Simulation summary

Formula; Space group; Case; Method; Remark; Electron affinity (EA) [eV]; experiment
BiSbTe2Se; -; 2D slab; DFT (LDA); doubtful; 4.68; -
Sn2GeSeTe2(11-20) slab; P3m1, No. 156; thickness t = 4.3 Å; WC; -; 3.75; -
ZrS2; -; sheet; DFT (LDA); -; 5.54; -
Mg4SSe3; P-6m2; (11-20) surface, 11.1 Å film; HSE06@PBE; -; 2.85; -
Ga5PAs4; R3m; (11-20) surface, 4.0 Å film; DFT (LDA); -; 3.83; -
ordered GaSe0.75S0.25; Cm, No. 8; 2D slab, thickness of 4 layers; rVV10; doubtful; 4.46; -
ordered W0.5Mo0.5S2; Cm, No. 8; 2D slab, thickness of 2 layers; r2SCAN+D3(BJ); doubtful; 4.17; -
α-GeSe; Pnma; sheet, 4 layers; DFT (LDA); -; 4.03; GeSe (Pnma): electron affinity = 4.27 eV (ionisation energy less the band gap)
ZnS; -; (10-10) film, about 13 Å thick, with O for the outermost S; DFT-r2SCAN; -; 3.69; -
AlBNSb(11-20) slab; R3m, No. 160; thickness t = 6.8 Å; DFT (LDA); -; 4.19; -
TiPtSi(110) slab; F-43m, No. 216; thickness t = 8.3 Å; HSEsol; -; 3.99; -
ordered Sn0.5Si0.5O2(010) slab; P21212, No. 18; thickness t = 7.4 Å; PBE0@PBE; -; 4.53; -
CsGaSe3(010) slab; P21/c, No. 14; thickness t = 12.8 Å; vdW-DF-cx; -; 2.15; -
Mo3S5Se; Cm, No. 8; 2D slab, thickness of 2 layers; HSE06@PBE; doubtful; 4.00; -
chalcopyrite CdSiAs2(110) slab; -; thickness t = 8.5 Å; HSE06@PBE; -; 4.03; CdSiAs2 (chalcopyrite, I-42d): electron affinity = 3.85 eV
ordered GaTe0.5S0.5; -; 2D slab; DFT (LDA); doubtful; 4.90; -
In8Te2Se5S; Pm; sheet, 1 layer; PBE+D3(BJ); -; 4.30; -
ordered CdSe0.5Te0.5(11-20) slab; R3m, No. 160; thickness t = 6.7 Å; DFT-PBE; -; 3.93; -
beta-Ge3N4(0001) slab; -; thickness t = 4.7 Å; DFT-PBE; -; 5.77; -
ordered HgS0.5Se0.5(11-20) slab; P3m1, No. 156; thickness t = 4.3 Å; HSEsol; -; 3.84; -
SnGe2Te3; Cm; (010) surface, 6.5 Å film; DFT-r2SCAN; -; 4.34; -
wurtzite AlAs(11-20) slab; P63mc, No. 186; thickness t = 4.0 Å; PBE0@PBE; -; 3.08; AlAs (F-43m): electron affinity = 3.5 eV (approximate value)
ordered BiSbS1.5Te1.5(010) slab; Cm, No. 8; thickness t = 6.2 Å; DFT-r2SCAN; doubtful: the cell's symmetry or starting geometry may have kept it from a lower structure; 4.57; -
HfSSe; C2/m, No. 12; 2D slab, thickness of 2 layers; DFT-PBEsol; -; 5.21; -
CdMnCl4; C2/m, No. 12; 2D slab, 1-layer; DFT (LDA); -; 4.60; -
PtS; P42/mmc; (101) surface, 12.1 Å film; DFT-HSE06; -; 4.71; -
AgCuS(010) slab; Cmcm, No. 63; thickness t = 6.8 Å; PBE+D3(BJ); -; 4.19; -
Au2O3; Fdd2; (010) surface, 9.6 Å film; DFT-r2SCAN; -; 6.31; -
ordered Ga0.8Al0.2Sb(100) slab; Imm2, No. 44; thickness t = 4.3 Å; DFT-PBEsol; -; 3.89; -
Nb2S5; Pmmn; sheet, 2 layers; rVV10; -; 5.90; -
Ti2N2O(010) slab; Cc, No. 9; thickness t = 10.2 Å; DFT (LDA); -; 5.10; -
β-GaS; -; 2D slab, thickness of 2 layers; PBE+D3(BJ); -; 3.87; -